HSE06 gives N-niobium(V) oxide (C2/m, #12) (biaxial ε∥ = -1.5%, (100) plane) a computed min. direct gap of 3.705 eV, an energy relative to the unstrained structure of 5.329 meV/atom and a mean in-plane stress σ∥ (positive = tensile) of -4.070 GPa. In the lab, unstrained Nb2O5 (orthorhombic, Pbam) shows a band gap of 3.5 eV.

PBEsol gives palladium diselenide (Pa-3, #205) an atomic volume of 19.4 Å³ per atom. Experimentally, PdSe2 (Pbca) has a volume of 21.20 Å³/atom (diffraction).

PBEsol predicts that Na2CAs2 (I4/mmm, #139) (remark: doubtful) has an orientationally averaged electronic relative permittivity εr,∞ of 6.629 and a long-wavelength refractive index n∞ averaged over polarisation directions of 2.575.

LDA+SOC gives 4Hb-tantalum disulfide (biaxial ε∥ = +1.5%, (0001) plane) a density of states within about 0.4 eV of the Fermi energy of 0.558 states/eV per atom.